First-principles data

| crystal | symmetry | functional | atomic volume [Å³/atom] | observed |
|---|---|---|---|---|
| monoclinic ZnMnF5 | C2/c | r2SCAN+U+rVV10 | 13 | - |
| orthorhombic SrSiOTeSe | P212121 | HSE06+D3 | 23 | - |
| 1T-ZrS2 | - | r²SCAN | 24 | - |
| orthorhombic CNCl3 | P212121 | r2SCAN+D4 | 23 | - |
| rhombohedral HgSnMo2S4 | R-3m | r2SCAN+rVV10 | 20 | - |
| monoclinic Na2Sn3O7 | C2/m | r2SCAN+rVV10 | 14 | - |
| orthorhombic PbSO4 | Cmcm | GGA-PBE | 17 | - |
| orthorhombic Cr3ReO6F2 | Cmmm | r²SCAN | 10 | - |
| tetragonal LuTaO4 | P4/nbm | r2SCANh | 11 | LuTaO4 (P2/c): volume 11.92 Å³/atom (diffraction) |
| LuScPt2In | P42/mnm | r²SCAN | 20 | - |
| tetragonal LaMnSiO | P4/nmm | r²SCAN | 18 | - |
| double perovskite La2FeCrO6 | P21/c | r2SCAN+U | 12 | - |
| rhombohedral KMg4BiP2 | R-3m | r2SCAN+rVV10 | 26 | - |
| CsRa2Cl5 | I4/mcm | r2SCAN+rVV10 | 34 | - |
| InCrO3 | Pnma | GGA-PBE | 11 | - |
| tetragonal Ag2BaSiS4 | I-42m | r²SCAN | 23 | - |
| LiH2PO4 | P21 | r²SCAN | 9 | LiH2PO4 (Pna21): volume 10.29 Å³/atom (diffraction) |
| Mn(BF4)F | P-1 | r2SCAN+U | 12 | - |
| rhombohedral SnP3 | R-3m | GGA-PBE | 22 | volume 20.65 Å³/atom (diffraction) |
| monoclinic HgV2O6 | C2 | r²SCAN | 22 | HgV2O6 (Pbca): volume 11.69 Å³/atom (293 K, diffraction) |
| rhombohedral LiPbBr3 | R-3 | r2SCAN+rVV10 | 30 | - |
| Ba4Bi2Cu2O9 | Pmmm | r²SCAN | 17 | - |
| monoclinic Y2CdO2Cl4 | P21/m | r²SCAN | 22 | - |
| tetragonal Ba5Sn3 | I4/mcm | r²SCAN | 44 | volume 42.66 Å³/atom (diffraction) |